With LDA, we obtain for Hf2C in P-3m1 (on the lattice of Ta2C) a calculated electronic band gap of 0.00 eV.
Calculations on Hf3Se2 in I4/mmm (+1.5% uniaxial strain along [110], other dimensions held) with r2SCAN-L yield an electronic DOS in a window of about ±0.2 eV centered on the Fermi energy of 0.314 states/eV per atom.
Calculations on TaNbSi2C4 in P3m1 (-3% biaxial strain in the (10-10) plane) with r2SCAN (remark: doubtful) yield an electronic DOS in a window of about ±0.2 eV centered on the Fermi energy of 0.314 states/eV per atom.
Calculations on MoRu2Cu in P4/mmm with LDA yield an electronic DOS in a window of about ±0.2 eV centered on the Fermi energy of 0.718 states/eV per atom and a ⟨v_F⟩ of 3.291 10⁵ m/s.
Calculations on BaCo2C2 in I4/mmm with HSE06 yield an incompressibility of 142 GPa.
Calculations on GeNb2GaSb2 in P-4m2 with PET-OMat-S (machine-learned potential) yield a V/N of 19.5 Å3/atom.
Calculations on Mg2STe in P3m1 (-1% uniaxial strain along [0001]) with PBEsol yield a strain-induced change in total energy of 0.391 meV/atom and an applied uniaxial stress (σ > 0 for tension) of -0.451 GPa.
Calculations on Ba2MgAgAu4Zn4 in C2/m with PET-OMat-S (machine-learned potential) yield a V/N of 23.0 Å3/atom.
With PET-MAD-S 1.6 (machine-learned potential), we obtain for NbW3 in P4_2/mmc a lowest optical phonon frequency at Γ (imaginary shown as negative) of 105.3 cm⁻¹.
Calculations on Ruddlesden-Popper Sr2MnO4 (+2.4% biaxial strain in the (100) plane) with SevenNet-l3i5 (machine-learned potential) (remark: not the ground state) yield a V/N of 13.8 Å3/atom. As measured, unstrained Sr2MnO4 (I4/mmm) has a volume of 12.80 Å³/atom (diffraction).
Calculations on Ba6SnGeO2 in Fm-3m with MACE-MPA-0 (machine-learned potential) yield a Debye temperature from elastic constants of 216.5 K.
Calculations on RbKMg2As2 in P4mm (on the lattice of RbKMg2P2) with DD-RSH-CAM yield a calculated E_g^dir of 2.413 eV.
With r2SCAN+D3(BJ), we obtain for ordered Sn0.5Si0.5O2 in P6_3 an electron effective mass of 0.57 m0.
Calculations on β-Y2Si2O7 in C2/m (-0.75% biaxial strain in the (100) plane) with r2SCAN (remark: without LO-TO splitting) yield a maximum zone-center phonon frequency (no LO-TO splitting) of 1079 cm⁻¹.
Calculations on Ni2CuAl3 in P-3m1 with PBEsol yield a V/N of 12.0 Å3/atom.
With PBEsol, we obtain for NbAuZn in Cmcm a lowest optical phonon frequency at Γ (imaginary shown as negative) of 26.84 cm⁻¹.
Calculations on SrAuSi in Pmma with r2SCAN yield a λ of 0.324 and an electron MFP at room temperature of 10.56 nm.
With PBEsol, we obtain for CsLi2F3 in I4/mmm a relative permittivity ε_r (electronic contribution, averaged over directions) of 2.430, a long-wavelength index of refraction (isotropic average) of 1.559 and a Δn (n_e − n_o) of -0.001.
With PET-OMat-S (machine-learned potential), we obtain for NiIr5 in P-6m2 an incompressibility of 310 GPa.
Calculations on Sr4In6O12Te in I-43m with HSE06 yield a calculated electronic band gap of 2.13 eV.
With r2SCAN, we obtain for MgTiN2 in R-3m (+3% biaxial strain in the (0001) plane, other dimensions held) a calculated electronic band gap of 0.81 eV.
With GFN1-xTB (tight binding), we obtain for TaWMo2S8 in P3m1 (remark: doubtful: it relaxed to a cell whose proportions differ from the given one's by over 8%) an electronic DOS in a window of about ±0.4 eV centered on the Fermi energy of 0.235 states/eV per atom.
With PBEsol, we obtain for CuGePTe in R3m (remark: without LO-TO splitting) a maximum zone-center phonon frequency (no LO-TO splitting) of 350 cm⁻¹.
Calculations on Ba3SrGe2S8 in Pm with WC yield a formation enthalpy of -1.61 eV per atom.